DFT results

1. TiMoCo$_4$ (F$\bar{4}$3m, no. 216): r2SCAN meta-GGA mean atomic volume 11.8 Å^3/atom
2. wurtzite zinc sulfide (P6$_3$mc, no. 186): DFT-LDA mean atomic volume 18.7 Å^3/atom; vs experiment: volume = 19.81 Å³/atom (diffraction)
3. Y$_3$Sc$_4$InN$_8$ (Pmmm, no. 47): DFT (PBEsol) formation energy from the elements -1.62 eV/atom
4. Li$_4$PCl (R$\bar{3}$m, no. 166): HSE06@PBE calculated band-gap energy 1.49 eV
5. TiZrO$_4$ (Cmmm, no. 65), at the lattice parameters of TiGeO$_4$: PBE+U calculated band-gap energy 2.48 eV; vs experiment: unstrained TiZrO4 (alloy, Pbcn): band gap = 3.65 eV (diffuse reflectance at room temperature)
6. Ba2RuNbO6 (P4/mmm), -1.5% biaxial strain in the (110) plane: DFT (PBEsol) mean atomic volume 12.9 Å^3/atom
7. CuSiN2 (No. 122), at 2.5 GPa: DFT (PBE) net spin moment 0.24 μ_B/atom
8. GdHgAl (P6$_3$/mmc, no. 194): DFT (PBE) (remark: doubtful) average DOS within approximately ±0.2 eV of the Fermi level 0.622 states/eV per atom, spin polarization near E$_F$ -18.74 %
9. lutetium oxysulfide (Lu$_2$O$_2$S) (P$\bar{3}$m1, no. 164): DFT (PBE) length of lattice vector a 3.701 Å, unit-cell parameter c 6.482 Å, density ρ 8.941 g/cc, average nearest-neighbour interatomic distance 2.332 Å; vs experiment: a = 3.709, c = 6.486 Å (La2O3 type), density = 9.02 g/cm³ (hexagonal)
10. Sn$_3$S$_4$Se$_2$ (Cm, no. 8): r2SCAN+D3(BJ) mean atomic volume 24.1 Å^3/atom
11. Ba$_3$LaTa$_3$O$_{12}$ (R3m, no. 160): AM05 mean atomic volume 13.7 Å^3/atom
12. alumina (Al$_2$O$_3$) (R3m, no. 160), biaxially strained by +1.5% in the (0001) plane: HSE06@PBE calculated minimum direct band gap 5.758 eV; vs experiment: unstrained Al2O3 (sapphire, R-3c): band gap = 9.0 eV (300 K)
13. GeScSbSe$_4$ (I$\bar{4}$m2, no. 119), ε_[001] = -1.2%, uniaxial: r2SCAN meta-GGA mean atomic volume 24.6 Å^3/atom
14. B2 WMo, biaxially strained by +1.5% in the (001) plane, cell otherwise fixed: DFT (PBE) calculated band-gap energy 0.00 eV
15. SnSe (P4/nmm): DFT-LDA lowest zone-centre optic mode frequency (negative when imaginary) 53.68 cm⁻¹
16. InGaN$_2$ (P3m1, no. 156), biaxially strained by +2% in the (10$\bar{1}$0) plane: DFT (PBEsol) (remark: without LO-TO splitting) highest phonon wavenumber at q = 0 (without LO–TO splitting) 619 cm⁻¹
17. SiGe$_5$N$_8$ (Pm, no. 6), ε_[001] = +1.5%, uniaxial: DFT (PBEsol) length of lattice vector a 7.962 Å, lattice constant b 3.049 Å, unit-cell parameter c 8.108 Å, density ρ 4.926 g/cc, average nearest-neighbour interatomic distance 1.810 Å, d$_{min}$(Ge–first shell) 1.823 Å
18. Eu$_2$Zn$_5$Si$_3$ (P4mm, no. 99): PBE+U formation energy from the elements -0.35 eV/atom
19. lanthanum disilicate (La$_2$Si$_2$O$_7$) (P2$_1$/m, no. 11), biaxially strained by +1% in the (001) plane: DFT (PBEsol) mean atomic volume 14.8 Å^3/atom; vs experiment: unstrained La2Si2O7 (P-1): volume = 13.17 Å³/atom (diffraction)
20. GeS2, sheet: DFT (PBEsol) lowest zone-centre optic mode frequency (negative when imaginary) 120.0 cm⁻¹
21. ZrMoN$_2$ (R$\bar{3}$m, no. 166): PBE+rVV10L mean atomic volume 11.0 Å^3/atom
22. Pb$_3$Ti$_2$SnO$_9$ (Cm, no. 8): DFT (PBE) mean atomic volume 14.6 Å^3/atom
23. CrHfC$_2$ (R$\bar{3}$m, no. 166), at the lattice parameters of CrNbC$_2$: DFT (PBE) average DOS within approximately ±0.2 eV of the Fermi level 0.658 states/eV per atom, avg. Fermi velocity v$_F$ 2.870 10⁵ m/s, spin polarization near E$_F$ 47.55 %, maximum local spin moment 1.478 μB
24. GeSi$_2$N$_4$ (Pm, no. 6), biaxially strained by +1% in the (100) plane: GFN1-xTB (tight binding) (remark: doubtful) effective mass of electrons 0.82 m_0